Q: What does r²SCAN+rVV10 give for VSe (space group P4/nmm)?
A: The mean atomic volume is 21 Å3/atom.
In experiments on VSe (P63/mmc), the volume is 16.59 Å³/atom (diffraction).